DFT results

According to DFT (LDA), marcasite-type RuP2 (Pnnm) has an average volume per atom of 14.1 Å^3/atom. Experimentally, it has a volume of 14.42 Å³/atom (diffraction).
According to DFT (LDA), monoclinic Ba1 Ga2 O8 Si2 (C2/c, No. 15) has an average volume per atom of 14.2 Å^3/atom. As measured, it has a volume of 14.71 Å³/atom (diffraction).
According to PBE+D3, L21 Co2VGa has an average volume per atom of 11.6 Å^3/atom. Experiment gives it a volume of 12.08 Å³/atom (diffraction).
According to DFT (r2SCAN), tetragonal As2 U1 (P4/nmm, No. 129) has an average volume per atom of 21.9 Å^3/atom. When it is measured, the volume is 21.15 Å³/atom (diffraction).
According to revPBE, cubic B12 Zr1 (Fm-3m, No. 225) has an average volume per atom of 7.9 Å^3/atom. In experiments on B12 Zr1 (Fm-3m), the volume is 7.81 Å³/atom (140 K, diffraction).
According to AM05, tetragonal Ge2 Mn1 Na2 Se6 (I4/mcm, No. 140) has an average volume per atom of 26.6 Å^3/atom. Experiment gives it a volume of 26.19 Å³/atom (153 K, diffraction).
According to r²SCAN+D4, B1 LaSb has an average volume per atom of 35.0 Å^3/atom. In experiments on it, the volume is 34.35 Å³/atom (diffraction).
At the r²SCAN+D4 level, L21 Ni2NbGa shows an average volume per atom of 13.0 Å^3/atom.